DFT results

PBEsol predicts that HfTiN2 in P3m1 (+1% uniaxial strain along [1-100]) has a volume per atom of 10.4 Å3/atom.
LDA gives CoNiTi2O6 in R3 (remark: not the ground state) a maximum atom-resolved spin moment of 2.497 μB.
PET-OMat-S (machine-learned potential) predicts that NbV3Si4 in Pmmm has a Hill shear modulus of 66.40 GPa, a modulus of elasticity (Hill average) of 175.9 GPa, a ν_VRH of 0.325, an aggregate compressional wave velocity V_P of 6.880 km s⁻¹, a transverse elastic wave velocity in the polycrystal of 3.506 km s⁻¹ and a Θ_D (elastic) of 488.1 K.
WC gives Zn3InGaO6 in R3m (at 6 GPa) a hole effective mass (harmonic mean over directions) of 0.974 m_e.
MACE-MPA-0 (machine-learned potential) gives ordered HgSe0.5Te0.5 in P3m1 a volume per atom of 34.1 Å3/atom.
PBE predicts that WTaFe2 in Fm-3m has a density of states within about 0.2 eV of the Fermi energy of 0.831 states/eV per atom, a mean carrier speed at the Fermi energy of 3.104 10⁵ m/s, a spin polarization around the Fermi energy of 59.23 % and a maximum atom-resolved spin moment of 1.535 μB.
LDA gives ZrSiC2 in P3m1 a volume per atom of 12.8 Å3/atom.
PBEsol predicts that ordered SnHf0.5Ti0.5O3 in Amm2 (on the lattice of Pb2HfTiO6) has a minimum optical phonon frequency ω_min at the Γ point (imaginary modes negative) of -112.0 1/cm.
PET-OMat-S (machine-learned potential) gives gallium nitride (+1.5% shear strain between [1-100] and [0001]) a minimum optical phonon frequency ω_min at the Γ point (imaginary modes negative) of 143.9 1/cm.
PBE gives cuprous chromite in C2/m a computed bandgap energy of 1.32 eV. As measured, CuCrO2 (R-3m) has a band gap of 3.2 eV.
PBEsol predicts that CuFe in R-3m has a density of states within about 0.2 eV of the Fermi energy of 0.885 states/eV per atom, a mean carrier speed at the Fermi energy of 3.755 10⁵ m/s, a spin polarization around the Fermi energy of -38.43 % and a maximum atom-resolved spin moment of 2.220 μB. Measurements on Fe0.5Cu0.5 (alloy, Fm-3m) find an ordered moment of 2.35 μB (for Fe, low-temperature saturation magnetization).
PET-MAD-S 1.6 (machine-learned potential) predicts that sodium fluoride in Fm-3m (on the lattice of AgF) (remark: without LO-TO splitting) has a highest-frequency Γ mode without LO–TO splitting of 149 1/cm. As measured, unstrained NaF (Fm-3m) has a highest zone-centre phonon of 250.5 cm⁻¹.
PBEsol predicts that NiCu in Cmmm has a relative energy E_rel vs. the CuPt-type polymorph of 54.03 meV/atom.
HSE06@PBE gives MgZn3S4 in Cm a computed direct band gap of 3.364 eV. In experiments on Zn0.75Mg0.25S (alloy, P63mc), the band gap is 3.95 eV (film, 300 K, optical transmission).
PBE predicts that SnSi6C7 in R3m (at 4 GPa) has a relative change in volume ΔV/V_0 of -1.958 %.
EAM (force field) gives Fe6PtNi5 in P4/mmm an elastic stiffness c44 of 100.5 GPa.
r2SCAN predicts that ordered LiTa0.5Nb0.5O3 in R3 has a computed direct band gap of 4.069 eV.
PBE predicts that ZrSiO4 in P-4m2 has a density of 4.819 g/cm^3, a mean nearest-neighbour (NN) spacing of 1.880 angstrom, a length of lattice vector a of 3.328 angstrom, a lattice constant c of 5.703 angstrom and an average distance from the Si site to its 4 nearest neighbors of 1.810 angstrom. In the lab, ZrSiO4 (zircon, I41/amd) shows a density of 4.6 g/cm³ (pycnometry).
PBE gives Zr11VO24 in Pmm2 (+2% biaxial strain in the (001) plane) (remark: doubtful: the gap is so narrow that the bands may be inverted) a m_e* of 2.94 m_e.
PET-OMat-S+D3(BJ) (machine-learned potential) gives Ba2ZrTiO6 in P4/mmm (+2% biaxial strain in the (110) plane) an elastic strain energy of 10.93 meV/atom and a mean in-plane stress σ_∥ (positive = tensile) of 6.064 GPa.
MS2 predicts that SRO in Cmcm (remark: doubtful) has a density of states within about 0.2 eV of the Fermi energy of 0.445 states/eV per atom.
PBE gives TiWTaC3 in C2/c a density of states within about 0.4 eV of the Fermi energy of 0.355 states/eV per atom.
PBEsol gives TiW in Cmmm a density of states within about 0.2 eV of the Fermi energy of 1.349 states/eV per atom and a mean carrier speed at the Fermi energy of 4.147 10⁵ m/s.
PBE predicts that kagome iron monostannide (remark: not the ground state) has a computed bandgap energy of 0.00 eV. In experiments on it, the band gap is 0 eV (metallic, no gap).
PBE predicts that TaVSe5 in Pm (remark: doubtful) has a m_e* of 3.01 m_e.
RPBE gives LiGaAsCl in I2_12_12_1 (at 3 GPa) a computed bandgap energy of 1.23 eV.
SevenNet-l3i5 (machine-learned potential) gives CoGa3 in P42/mnm (+2% uniaxial strain along [100]) an elastic strain energy of 1.636 meV/atom and a uniaxial normal stress (compression negative) of 1.653 GPa.
PBE predicts that CaF2 in Fm-3m (+0.75% uniaxial strain along [110]) has a minimum optical phonon frequency ω_min at the Γ point (imaginary modes negative) of 233.0 1/cm.
PW91 predicts that ordered Si0.5Ge0.5 in P6_3/mmc has a density of states within about 0.2 eV of the Fermi energy of 0.356 states/eV per atom.
PET-MAD-S 1.6 (machine-learned potential) gives AgLaNb2O7 in I-4m2 (at 7.5 GPa) a volume per atom of 13.7 Å3/atom. As measured, AgLaNb2O7 (I41/acd) at ambient pressure has a volume of 14.63 Å³/atom (diffraction).
PBE+D3 predicts that Cu2AuCl3 in P-3m1 has a volume per atom of 18.1 Å3/atom.
PBE predicts that Ti3Nb3SnSb in R3 has a density of states within about 0.2 eV of the Fermi energy of 1.399 states/eV per atom.